DFT results

compound & symmetry & case & lab value & theory & result \\
\hline
BaMgAg2In2 & P-3m1 & In-site Pb, 12.5% Pb & - & r2SCAN+SOC & average DOS within approximately ±0.4 eV of the Fermi level 0.466 states/eV per atom \\
LaRhPdSbAs & P4/nmm & (100) surface, 17.9 Å film & - & DFT (r2SCAN) & work function φ 4.15 eV \\
ruthenium oxide & P42/mnm & - & volume = 10.45 Å³/atom (diffraction) & DFT (r2SCAN) & cell volume per atom 10.4 Å3/atom \\
Rb2Be8AsP5 & P2/m & - & - & DFT (PBEsol) & ρ 3.022 g/cm^3; average nearest-neighbor distance 2.287 Å; lattice constant a 6.378 Å; lattice constant b 3.683 Å; c 11.26 Å; lattice parameter β (conventional cell) 100.9 degrees \\
platinum ditelluride & P63mc & 2D sheet, 4 layers & - & LDA (VWN) & average DOS within approximately ±0.2 eV of the Fermi level 0.330 states/eV per atom \\
Ga5AlP4As2 & Cm & (010) surface, 11.7 Å film & - & r2SCAN+D3(BJ)-ATM & ionization potential 5.51 eV \\
Sc8C3N & R-3m & neutral H interstitial, 48-atom cell & - & WC & average DOS within approximately ±0.4 eV of the Fermi level 0.717 states/eV per atom \\
Sc2SbTe & R3m & (11-20) surface, 8.1 Å film & - & DFT (PBEsol) & specific surface energy 0.93 J m⁻² \\